Simulation summary

formula; space group; system; method; remark; top optical phonon [cm-1]; observed
molybdenum trifluoride; R-3c; -; BLYP; "not the ground state; without LO-TO splitting"; 533; -
ZnAsS3; C2/m; +1.5% (001) biaxial strain, out-of-plane dimension fixed; r2SCAN+D3(BJ); without LO-TO splitting; 414; -
HfZrTi2N4; Pmm2; -; SevenNet-l3i5 (machine-learned potential); without LO-TO splitting; 745; -
geikielite (MgTiO3); R-3; +1% biaxial strain in the (11-20) plane; DFT-PBEsol; without LO-TO splitting; 695; unstrained MgTiO3 (R-3): highest zone-centre phonon 714 cm⁻¹ (powder, 293 K, Raman spectroscopy)
cadmium germanium phosphide chalcopyrite; -; -3% (110) biaxial strain, out-of-plane dimension fixed; DFT-PBEsol; without LO-TO splitting; 412; -
GaAlSb2S6; R3m; -; PET-OMAD-S+D3(BJ) (machine-learned potential); without LO-TO splitting; 399; -
BaNiO2; Cmcm; +2.4% [001]/[010] shear strain; DFT (r2SCAN); without LO-TO splitting; 604; -
AgGaSe2O8; C2/m; -; r2SCAN+D3(BJ)-ATM; without LO-TO splitting; 964; -
LaCuBi2; P4/nmm; -; PET-OMat-S (machine-learned potential); without LO-TO splitting; 133; -
CuCdZnO3; P-3m1; -; DFT-PBEsol; without LO-TO splitting; 455; -
AgHS; Aem2; under biaxial strain of +0.75% in the (100) plane; PET-OMat-S+D3(BJ) (machine-learned potential); without LO-TO splitting; 2375; -
InGa3P3Sb; P3m1; under biaxial strain of -0.8% in the (11-20) plane; PET-OMat-S (machine-learned potential); without LO-TO splitting; 354; -
chalcopyrite ZnGeSb2; I-42d; under biaxial strain of +3% in the (001) plane; DFT (LDA); without LO-TO splitting; 222; -
CrSi2-type tantalum digermanide; -; at 5 gigapascals; HSE12s; without LO-TO splitting; 269; -
HgPdAu6; I4/mmm; -; BLYP; without LO-TO splitting; 137; -
ZnY; Pm-3m; on the lattice of MgY; DFT-PBEsol; without LO-TO splitting; 97; -
Ru2InSn; P4/mmm; -; PET-OMAD-S (machine-learned potential); without LO-TO splitting; 227; -
Cu2GaScTe4; I-4; -; MACE-MPA-0 (machine-learned potential); without LO-TO splitting; 217; -
chalcopyrite magnesium silicon phosphide; -; +2% strain applied along the [110] axis; DFT (r2SCAN); without LO-TO splitting; 481; -
MgHfAg4; Cmmm; at 3 gigapascals; DFT-PBEsol; without LO-TO splitting; 247; -
Y2ZnNiB2N2; P-4m2; -; MACE-MPA-0 (machine-learned potential); without LO-TO splitting; 996; -
potassium lanthanum sulfide; R-3m; -3% strain applied along the [1-100] axis; PET-OMat-S (machine-learned potential); without LO-TO splitting; 239; -
BeZn2CdTe4; P-42m; -; DFT-PBEsol; without LO-TO splitting; 418; -
TiVGaAl; Pmmm; -; DFT (r2SCAN); without LO-TO splitting; 347; -
half-Heusler HfIrAs; F-43m; -; MACE-MPA-0 (machine-learned potential); without LO-TO splitting; 165; -
HfTe; P-6m2; -; DFT-PBEsol; without LO-TO splitting; 186; -
ScInN2; I41/amd; at 7.5 gigapascals; DFT-PBEsol; without LO-TO splitting; 532; -
MgTiAuZn; F-43m; at the lattice parameters of MgZrAuZn; PBEsol+SOC; without LO-TO splitting; 233; -
Rb2Hg2TeSe; C2/m; -; DFT-PBEsol; without LO-TO splitting; 240; -
K2CaMgP2; P-4m2; -; DFT-PBEsol; without LO-TO splitting; 304; -
Hf2TiS6; P-3m1; -2% biaxial strain in the (0001) plane; r2SCAN+D3(BJ); without LO-TO splitting; 376; -
SiGe9; I-4m2; -1.6% strain applied along the [110] axis; GFN1-xTB (tight binding); without LO-TO splitting; 315; -